When NiCoB2 (space group Pmc21) is calculated with HSE06 hybrid DFT, the average DOS within approximately ±0.2 eV of the Fermi level is 0.399 states/eV per atom.

We ran rev-vdW-DF2 on Cu3Mg2Si (space group R-3m) and found that its average DOS within approximately ±0.2 eV of the Fermi level is 0.254 states/eV per atom.

When W7Co6 (space group R-3m) (-1.2% biaxial strain in the (10-10) plane) is calculated with EAM (force field), the energy relative to the unstrained structure is 4.785 meV/atom and the mean in-plane stress σ_∥ (positive = tensile) is -4.579 GPa.

We ran HSE06 hybrid DFT on La2CaSiO6 (space group R-3) and found that its E_f is -3.29 eV atom⁻¹.

When Sn4O5 (space group C2/m) is calculated with WC, the average DOS within approximately ±0.2 eV of the Fermi level is 0.150 states/eV per atom.

We ran optPBE-vdW on Bi (space group Pnma) (at 2 GPa) and found that its volume per atom is 33.4 A^3/atom. Measurements on Bi (R-3m) at ambient pressure find a volume of 35.39 Å³/atom (diffraction).

We ran HSE06 hybrid DFT on SiO2 (space group I41/amd) (+1% strain along [100], no Poisson relaxation) and found that its calculated electronic band gap is 7.41 eV. Experimentally, unstrained SiO2 (quartz, P3121) has a band gap of 9.0 eV (approximate).

We ran HSE06 hybrid DFT on C4H7I2NS2 (space group Cc) (ε_[010] = +0.8%, uniaxial) and found that its calculated electronic band gap is 3.18 eV.

We ran r2SCAN+D3(BJ)-ATM on C4H6N4O3Se2 (space group P-1) and found that its volume per atom is 11.2 A^3/atom.

When InCuBa2O3S (space group P4/nmm) ([110]–[001] shear strain: +3%) is calculated with HSE06 hybrid DFT (remark: doubtful: the cells may differ in a second way, such as a distortion that only some of them made, so their differences needn't come from the stated change), the calculated minimum vertical band gap is 1.706 eV.

When Ta2MoS5Se (space group Cm) is calculated with r2SCAN+D3(BJ), the volume per atom is 19.2 A^3/atom.

When PbHfSc (space group P4/nmm) is calculated with r2SCAN meta-GGA, the E_f is -0.41 eV atom⁻¹.